Calculated properties

Rb2CO3 (P21/c) by revPBE+D3 → volume per atom 19 Å³/atom [experimental value: volume = 17.97 Å³/atom (diffraction)]
cubic V2MnO4 by r2SCANh → volume per atom 11 Å³/atom [experimental value: volume = 11.04 Å³/atom (diffraction)]
Sn3HgCs2Se8 (P212121) by DFT (PBE) → volume per atom 38 Å³/atom [experimental value: volume = 33.20 Å³/atom (293 K, diffraction)]
CrC6O6 (Pnma) by rev-vdW-DF2 → volume per atom 15 Å³/atom [experimental value: volume = 14.88 Å³/atom (11 K, diffraction)]
Pt2Nd (Fd-3m) by r2SCAN-L → volume per atom 20 Å³/atom [experimental value: volume = 18.98 Å³/atom (diffraction)]
AgBiP2S6 (P-1) by HSE06 hybrid DFT (remark: it relaxed far from the starting structure) → volume per atom 24 Å³/atom [experimental value: volume = 21.67 Å³/atom (293 K, diffraction)]
GaGd4SbS9 (Aea2) by DFT (PBEsol) → volume per atom 22 Å³/atom [experimental value: volume = 22.16 Å³/atom (293 K, diffraction)]
K2FeGe3Se8 (P21) by BLYP (remark: it relaxed far from the starting structure) → volume per atom 35 Å³/atom [experimental value: volume = 28.22 Å³/atom (153 K, diffraction)]
orthorhombic HfSrO3 (Pnma) by HSE06 hybrid DFT → volume per atom 14 Å³/atom
CsCl-type PdLu by revPBE → volume per atom 21 Å³/atom [experimental value: volume = 20.04 Å³/atom (diffraction)]
Cs3As (P63cm) by BEEF-vdW → volume per atom 53 Å³/atom [experimental value: volume = 46.77 Å³/atom (293 K, diffraction)]
Li2SiO3 (Cmc21) by B3LYP → volume per atom 10 Å³/atom [experimental value: volume = 9.84 Å³/atom (diffraction)]
marcasite-type RuP2 (Pnnm) by revPBE+D3 → volume per atom 14 Å³/atom [experimental value: volume = 14.42 Å³/atom (diffraction)]
half-Heusler SnNiTi by optB86b-vdW → volume per atom 17 Å³/atom [experimental value: volume = 17.44 Å³/atom (diffraction)]
covellite CuS (P63/mmc) by BEEF-vdW → volume per atom 18 Å³/atom [experimental value: volume = 16.97 Å³/atom (diffraction)]
cubic perovskite TiBaO3 by PET-MAD (a learned potential that was trained on r2SCAN), at its own relaxed structure and not DFT's → volume per atom 13 Å³/atom [experimental value: volume = 12.87 Å³/atom (diffraction)]